First-principles data

Crystal & Space group & Case & Functional & Result & observed \\
\hline
ordered Ta0.5Nb0.5O2 & Cmmm, #65 & - & DFT (r2SCAN) & D(E) averaged from about 0.2 eV below to about 0.2 eV above EF 0.463 states/eV per atom & - \\
NaAgIn2S4 (sodium silver indium sulfide) & C2/m, #12 & at 1 GPa & DFT (PBEsol) & lattice parameter a 14.52 Å; cell parameter along the b axis 3.747 Å; cell length c 6.438 Å; D_calc 5.114 g/cm^3; avg. NN distance rNN 2.648 Å & - \\
ordered HgS0.4Se0.4Te0.2 & R3m, #160 & - & PET-OMat-S (machine-learned potential) & formation energy from the elements -0.14 eV atom⁻¹ & - \\
Zn2SSe & P-4m2 & - & PET-MAD-S 1.6+D3(BJ) (machine-learned potential) & mean atomic volume 20.8 Å^3/atom & - \\
ordered Cd0.5Mg0.5S0.5Se0.5 & P3m1, #156 & +1.5% biaxial strain in the (11-20) plane, other dimensions held & DFT (PBEsol) & CBM effective mass 0.15 m_e & - \\
Ag3PS4 & Pmn21 & +2.4% biaxial strain in the (001) plane & r2SCAN+rVV10 & theoretical smallest valence-to-conduction band gap at the same k-point 1.475 eV & unstrained Ag3PS4 (Pmn21): band gap 2.43 eV (powder, diffuse reflectance) \\
intermetallic Ta10NiGa7 & P-31m, #162 & - & DFT (PBE) & mean atomic volume 16.4 Å^3/atom & - \\
monoclinic HfO2 & P21/c & +3% biaxial strain in the (001) plane, other dimensions held & DFT (PBEsol) & avg. NN distance rNN 2.111 Å; d_min(Hf–first shell) 2.081 Å; d_max from Hf to its first coordination shell 2.323 Å & - \\
GeSn2N4 & Pm, #6 & at 4 GPa & HSE06+D3(BJ) & theoretical smallest valence-to-conduction band gap at the same k-point 1.856 eV & - \\
C54 TiGe2 & Fddd, #70 & - & DFT (PBE) & formation energy from the elements -0.42 eV atom⁻¹ & - \\
intermetallic RuCuGa & I4mm, #107 & - & PET-OMAD-S (machine-learned potential) & mean atomic volume 12.9 Å^3/atom & - \\
ZrTa2Mo3C6 & P2/m & - & DFT (PBEsol) & D(E) averaged from about 0.4 eV below to about 0.4 eV above EF 0.412 states/eV per atom & - \\
AgMnNbO4 (silver manganese niobium oxide) & P4_122, #91 & - & PBE+U & lattice parameter a 6.611 Å; cell length c 8.724 Å & - \\
CoZrN2Cl & F222, #22 & - & DFT (PBEsol) & mean atomic volume 14.6 Å^3/atom & - \\
TiSi (titanium silicide) & Cmmm, #65 & +3% biaxial strain in the (100) plane & DFT (r2SCAN) & theoretical bandgap 0.00 eV & unstrained TiSi (Pnma): band gap 0 eV (metallic, no gap) \\
4H-SnS2 & P63mc & - & PET-OMat-S+D3(BJ) (machine-learned potential) & mean atomic volume 22.7 Å^3/atom & - \\